First-principles data

PET-OMAD-S (machine-learned potential) gives CsYCdSe3 (Cmcm) (+2% (010) biaxial strain) an energy relative to the unstrained structure of 5.081 meV per atom and an average in-plane stress (tensile positive) of 1.295 GPa. PBEsol gives 211 MAX phase Ta2AlC a heat of formation of -0.58 eV/atom. PBE0@PBE predicts that MgZn3O4 (P3m1) (-2.4% (11-20) biaxial strain) has a theoretical smallest valence-to-conduction band gap at the same k-point of 3.755 eV. Experiment gives MgZn3O4 (alloy, P63mc) a band gap of 3.83 eV (film, optical absorption). PBE+D3(BJ) predicts that ZnAl2SiO6 (P-3m1) (at 3 GPa) has a (V − V0)/V0 of -3.796 %. r2SCAN gives orthorhombic ZnSiN2 (ε_biax = +1% in the (001) plane, all other strains zero) a harmonic average of the effective mass of holes over crystal directions of 1.128 m₀, an energy relative to the unstrained structure of 3.172 meV per atom and an average in-plane stress (tensile positive) of 5.074 GPa. LDA predicts that SnPb4STe4 (R3m) has a heat of formation of -0.42 eV/atom. PBEsol predicts that a 2D sheet of VHfS2Se2 has a magnetization M of 0.18 μ_B/atom. PET-OMAD-S (machine-learned potential) gives Sc5InN6 (C2/m) (+0.8% (001) biaxial strain) an energy relative to the unstrained structure of 1.779 meV per atom and an average in-plane stress (tensile positive) of 3.093 GPa. PBE gives CdZnTe2 (P3m1) an a of 4.518 Å, a c-axis lattice parameter of 22.27 Å, a theoretical density of 5.477 g/cm^3 and an average nearest-neighbor distance of 2.734 Å. PBE predicts that half-Heusler ZrCoSb (cell parameters taken from ZrCoBi) has a harmonic average of the effective mass of holes over crystal directions of 1.307 m₀ and a largest local magnetic moment (spin contribution) of 0.000 μB. PET-OMat-S (machine-learned potential) predicts that GeSi2O6 (C2) (+3% [100] uniaxial strain) has an energy relative to the unstrained structure of 2.616 meV per atom and a σ (uniaxial, tension positive) of 2.077 GPa. PBEsol gives W2CuAl5 (P4/mmm) a theoretical energy gap of 0.00 eV. PBE predicts that Mo6C5 (C2/m) (+1.6% (001) biaxial strain) has a maximum first-shell bond length around carbon of 2.270 Å and a lattice strain Δd/d0 of the (001) planes of -1.150 %. r2SCAN predicts that CdSnSb2 (P3m1) (+3% [0001] uniaxial strain) has a N(E) within ~0.2 eV of EF of 0.245 states/eV per atom, an energy relative to the unstrained structure of 5.791 meV per atom and a σ (uniaxial, tension positive) of 1.806 GPa. MACE-MPA-0 (machine-learned potential) gives LaLuAl2O6 (Imm2) a mean atomic volume of 10.7 Å³ per atom. LDA predicts that Li2ClI (R-3m) (remark: doubtful) has a c-axis lattice parameter of 18.65 Å. PBE predicts that AlWCo4 (F-43m) has a N(E) within ~0.2 eV of EF of 1.322 states/eV per atom, a near-EF spin polarization of -12.34 % and a largest local magnetic moment (spin contribution) of 0.325 μB. r²SCAN+D4 predicts that AlBiO3 (R-3) (remark: without LO-TO splitting) has an ω_max(Γ) of 746 cm-1. PBEsol predicts that Ti3P-type Nb3Si (P42/n) has a mean atomic volume of 16.6 Å³ per atom. As measured, Nb3Si (P42/n) has a volume of 16.95 Å³/atom (diffraction). PET-OMAD-S (machine-learned potential) gives InAlSb2 (P3m1) a mean atomic volume of 31.7 Å³ per atom. PET-OMat-S (machine-learned potential) predicts that CaMoO3 (Cmcm) (remark: doubtful: it relaxed to a cell whose proportions differ from the given one's by over 8%; without LO-TO splitting) has an ω_max(Γ) of 643 cm-1. PBE gives AlInN2 (P-4m2) a mean atomic volume of 13.1 Å³ per atom. PBEsol predicts that CaCo2SnO6 (R32) has an a of 5.263 Å, a c-axis lattice parameter of 12.25 Å, a theoretical density of 6.317 g/cm^3 and an average nearest-neighbor distance of 1.940 Å. MACE-MPA-0 (machine-learned potential) gives SrAl2TiO6 (P4/mmm) a G_Hill of 104.4 GPa, a VRH Young's modulus of 263.4 GPa, a C11 of 326.1 GPa, a C12 of 132.8 GPa, a C13 of 96.67 GPa and a C33 of 352.0 GPa.